How well do first-principles methods describe hexagonal MnCoGe (P63/mmc)?

Net moment
- calculated, BEEF-vdW: 1.097 μB/atom
- calculated, optB86b-vdW: 1.015 μB/atom
- calculated, DFT (LDA): 0.987 μB/atom
- calculated, DFT-r2SCAN: 1.443 μB/atom
- calculated, AM05: 1.089 μB/atom
- calculated, r²SCAN+SOC: 1.439 μB/atom
- calculated, DFT-PBE: 1.03 μB/atom
- calculated, TM: 1.246 μB/atom
- calculated, WC: 1.075 μB/atom
- calculated, HSE03: 1.602 μB/atom
- calculated, HSEsol: 1.541 μB/atom
- calculated, vdW-DF-cx: 0.933 μB/atom
- calculated, DFT-PBEsol: 0.932 μB/atom
- calculated, DFT-HSE06: 1.593 μB/atom
- lab: 0.927 μB/atom
- lab: 0.9267 μB (saturation moment per atom, hexagonal Ni2In-type, literature measurement)

Lattice constant c
- calculated, DFT-r2SCAN: 5.324 Å
- calculated, DFT-PBE: 5.124 Å
- lab: 5.284 Å (neutron diffraction)

Lattice constant a
- calculated, DFT-r2SCAN: 4.068 Å
- calculated, DFT-PBE: 4.08 Å
- lab: 4.087 Å (hexagonal Ni2In-type, X-ray diffraction)
- lab: 4.067 Å (neutron diffraction)